Simulation summary

Ti2NiAs [P2_1/m, no. 11] by MACE-MPA-0 (machine-learned potential) -> heat of formation -0.69 eV per atom
ordered Ni3Si0.5Ge0.5 [Fm-3m, no. 225] by r²SCAN -> heat of formation -0.35 eV per atom
PdNi2AuIn6 [Pm, no. 6] by SCAN (remark: doubtful: it includes the strain energy of another functional's geometry) -> heat of formation -0.29 eV per atom
RbNaCuP [P21/m] by WC (remark: doubtful: it includes the strain energy of another functional's geometry) -> heat of formation -0.31 eV per atom
ordered In0.5Al0.5S [P-1, no. 2] by WC -> heat of formation -0.84 eV per atom
RbSc2F7 [Cmmm, no. 65] by rSCAN (remark: doubtful: it includes the strain energy of another functional's geometry) -> heat of formation -4.09 eV per atom
Ca3Cd4 [Immm] by r²SCAN -> heat of formation -0.34 eV per atom
Ca2AgGaN [P2_1/m, no. 11] by vdW-DF-C09 (remark: doubtful: it includes the strain energy of another functional's geometry) -> heat of formation -0.75 eV per atom
Ag4CdGe2S7 [Cc] by r2SCAN+rVV10 -> heat of formation -0.42 eV per atom
Sn3Se2S4 [Cm, no. 8] by r2SCAN+D3(BJ) -> heat of formation -0.53 eV per atom
TaMo3Ru10Co2 [I4/mmm, no. 139] by SevenNet-0 (machine-learned potential) -> heat of formation -0.07 eV per atom
palmierite-type Ba3Nb2O8 [R-3m] by SevenNet-l3i5+D3(BJ) (machine-learned potential) -> heat of formation -2.88 eV per atom
HfN [P6_3/mmc, no. 194] by r²SCAN -> heat of formation -1.86 eV per atom; vs experimental value: HfN (Fm-3m): formation enthalpy -374 kJ/mol (298 K)
ordered InP0.2As0.6Sb0.2 [Imm2, no. 44] by GGA-PBEsol -> heat of formation -0.15 eV per atom
Zr2N [I4_1/amd, no. 141] by r2SCAN+rVV10 -> heat of formation -1.43 eV per atom
WTi2Si2C5 [R3m] by SCAN -> heat of formation -0.03 eV per atom